Calculated properties

Within PBE, Mg$_{2}$InVO$_{6}$ (#9) (+1% isotropic strain within the (001) plane) is found to have a volume of 12.5 Å³ per atom. In experiments on LuTaO4 (P2/c), the volume is 11.92 Å³/atom (diffraction). lutetium orthotantalate (#115) was studied in PET-OMAD-S (machine-learned potential), where its volume equals 11.1 Å³ per atom. Ca2WTeO8 (I-4) was studied in PBEsol, where its volume equals 12.9 Å³ per atom. In the lab, SrRuO3 (Pnma) shows a volume of 12.08 Å³/atom (diffraction). Within vdW-DF-C09, monostrontium ruthenate (#74) is found to have a volume of 12.0 Å³ per atom. Experiment gives unstrained MoS2 (R3m) a volume of 17.68 Å³/atom (diffraction). Within PBE+D3(BJ), 3R-MoS2 (R3m) (+2.25% biaxial strain in the (0001) plane) is found to have a volume of 17.7 Å³ per atom. Within Tersoff (force field), SiGe (#8) is found to have a volume of 22.4 Å³ per atom. Within rVV10, GePb$_{2}$C$_{2}$ (#160) is found to have a volume of 22.5 Å³ per atom. Experiment gives CaAl2 (Fd-3m) a volume of 21.49 Å³/atom (diffraction). C15 CaAl2 (Fd-3m) was studied in PET-MAD-S 1.6 (machine-learned potential), where its volume equals 21.3 Å³ per atom. Measurements on unstrained Si3N4 (P31c) find a volume of 10.49 Å³/atom (diffraction). Within GFN1-xTB (tight binding), α-trisilicon tetranitride (+1.5% isotropic strain within the (0001) plane) is found to have a volume of 11.7 Å³ per atom. Within GFN1-xTB (tight binding), ZrTi$_{4}$N$_{5}$ (#87) (+2.4% strain applied along the [100] axis) is found to have a volume of 9.4 Å³ per atom. Experimentally, Cs2PtC2 (P-3m1) has a volume of 28.71 Å³/atom (diffraction). Within PET-OMat-S (machine-learned potential), Cs$_{2}$PtC$_{2}$ (#164) is found to have a volume of 30.1 Å³ per atom. TiNbMo$_{4}$ (#10) (external pressure of 6 GPa) was studied in r2SCAN, where its volume equals 15.6 Å³ per atom. When SiC (R3m) is measured, the volume is 10.33 Å³/atom (diffraction). Within MACE-MPA-0 (machine-learned potential), 4H-carborundum (initial space group P63mc, form 2) is found to have a volume of 10.6 Å³ per atom. Within PET-OMat-S (machine-learned potential), HfNbN2 (P-6m2) (+1.5% biaxial strain in the (0001) plane) is found to have a volume of 11.5 Å³ per atom. Within PBEsol, HfTiNb$_{2}$N$_{4}$ (#25) (-1.5% isotropic strain within the (001) plane) is found to have a volume of 10.3 Å³ per atom. SbGaAlP$_{3}$ (#44) was studied in PBE, where its volume equals 24.0 Å³ per atom. Experiment gives unstrained PbZrO3 (Amm2) a volume of 14.36 Å³/atom (diffraction). Within PET-OMat-S (machine-learned potential), PbZrO3 (Amm2) (-0.5% biaxial strain in the (010) plane) is found to have a volume of 14.9 Å³ per atom. Within PET-OMAD-S (machine-learned potential), Al$_{5}$InAsSb$_{5}$ (#8) is found to have a volume of 28.8 Å³ per atom. ZrSiC$_{2}$ (#156) was studied in PET-OMat-S (machine-learned potential), where its volume equals 13.5 Å³ per atom. Within PBE, SrAl$_{4}$ (#139) is found to have a volume of 22.4 Å³ per atom. Within LDA, Ge$_{2}$CSe$_{6}$ (#21) (external pressure of 3 GPa) is found to have a volume of 27.6 Å³ per atom. When LaB2C2 (P4/mbm) is measured, the volume is 11.55 Å³/atom (diffraction). Within PET-OMAD-S (machine-learned potential), LaB$_{2}$C$_{2}$ (#127) is found to have a volume of 11.4 Å³ per atom. Within vdW-DF-cx, LiCdH$_{2}$ (#123) (external pressure of 10 GPa) is found to have a volume of 9.9 Å³ per atom. Within PET-OMat-S (machine-learned potential), BaSr$_{2}$Nb$_{3}$O$_{9}$ (#123) (+1.6% isotropic strain within the (110) plane) is found to have a volume of 14.1 Å³ per atom.